When Ac1 Lu1 Te3 (space group Cmcm) is calculated with MACE-MPA-0 (machine-learned potential), the bulk modulus is 43 GPa.
We ran DFT-LDA on Au6 Nb2 Ta1 (space group R-3m) and found that its bulk modulus is 225 GPa.
When PdCuZnAl (space group F-43m) is calculated with DFT (PBEsol), the bulk modulus is 152 GPa.
We ran PET-OMat-S (machine-learned potential) on Mo4 Pt1 (space group R-3m) and found that its bulk modulus is 239 GPa.
We ran PET-OMat-S (machine-learned potential) on HfZrNi4Cu6 (space group Immm) and found that its bulk modulus is 151 GPa.
We ran rVV10 on Mo1 Se3 Te1 Zr1 (space group P3m1) and found that its bulk modulus is 39 GPa.
We ran PET-OMAD-S+D3(BJ) (machine-learned potential) on As1 In1 Se1 Sn1 (space group P3m1) and found that its bulk modulus is 40 GPa.
When Li2 Se3 Si1 (space group Cc) is calculated with PET-OMat-S (machine-learned potential), the bulk modulus is 28 GPa.
When SrO (strontium monoxide) (space group P6_3/mmc) is calculated with PET-OMAD-S (machine-learned potential), the bulk modulus is 74 GPa. As measured, SrO (Fm-3m) has a bulk modulus of 88 GPa (ultrasonics).
When Mg2 Pd1 Sc2 (space group I4/mmm) is calculated with PET-OMAD-S (machine-learned potential), the bulk modulus is 57 GPa.
When SrSi2-type barium silicide is calculated with DFT (PBEsol), the bulk modulus is 58 GPa. Experiment gives BaSi2 (Pnma) a bulk modulus of 27.94 GPa (powder, high-pressure X-ray diffraction).
When C2 Ga1 P1 Ta4 (space group P-6m2) is calculated with DFT (PBEsol), the bulk modulus is 226 GPa.
We ran PET-OMat-S+D3(BJ) (machine-learned potential) on Cl1 I2 Lu1 (space group P2_1/m) and found that its bulk modulus is 16 GPa.
We ran DFT (PBEsol) on Au3 Cu4 In1 Sn4 (space group I-42m) and found that its bulk modulus is 95 GPa.
We ran PET-MAD-S 1.6 (machine-learned potential) on Al1 C1 Mo1 (space group P4/nmm) and found that its bulk modulus is 188 GPa.
When ordered Sr0.5Ca1.5Zn (space group P4mm) is calculated with PET-MAD-S 1.6 (machine-learned potential), the bulk modulus is 23 GPa.